Computed values

compound & space group & system & theory & remark & calculated band gap [eV] & measured \\
\hline
Pt$_2$SSe$_5$Sn & - & nanosheet & PBE & doubtful: the k-points may have missed a band edge, or a crossing of bands & 1.00 & - \\
MgZn4S4Se & R3m & +1.2% biaxial strain in the (0001) plane & PBEsol & - & 1.61 & - \\
LiAgCl2 & P4/mmm & - & PBE0@PBE & - & 3.62 & - \\
ordered Ge$_{0.25}$Si$_{0.75}$ & P$\bar{6}$m2, hexagonal & - & PBE & - & 0.36 & - \\
K2NiF4-type strontium orthotitanate & - & at a pressure of 8 GPa & RPBE & - & 2.18 & Sr2TiO4 (I4/mmm) at ambient pressure: band gap = 3.52 eV (powder, 295 K, diffuse reflectance) \\
ZrPtS4 & P2/m & - & PBE & - & 0.59 & - \\
NbO$_8$ScSi$_2$ & I$\bar{4}$m2, tetragonal & -3.6% isotropic strain within the (110) plane & HSE06 & - & 4.47 & - \\
CdZnIn4O8 & F-43m & +0.75% uniaxial strain along [001] & HSE06@PBE & - & 2.56 & - \\
B$_7$CCrMn & Pm, monoclinic & - & PBE & - & 0.00 & - \\
AgNb & P4/mmm, tetragonal & -3% isotropic strain within the (001) plane & PBEsol & - & 0.00 & - \\
AlBN$_2$ & P3m1, trigonal & -1.2% isotropic strain within the (0001) plane & HSE06@PBE & - & 5.37 & - \\
F$_3$S$_5$Zn$_4$ & Imm2, orthorhombic & - & PBE & - & 0.00 & - \\
cubic perovskite PbSnO3 & Pm-3m & - & GW (G0W0@PBE) & - & 2.75 & PbSnO3 (Fd-3m): band gap = 2.8 eV (powder, UV-vis diffuse reflectance) \\
Ba$_4$HfO$_6$ & R$\bar{3}$c, rhombohedral & (0001)-plane biaxial strain: +1%, cell clamped out of plane & PBE0@PBE & - & 5.35 & - \\
silver zinc tin sulfide & I$\bar{4}$2m, tetragonal & - & HSE06@PBE & - & 1.22 & - \\
W2SnReS8 & P3m1 & - & rVV10 & - & 0.00 & - \\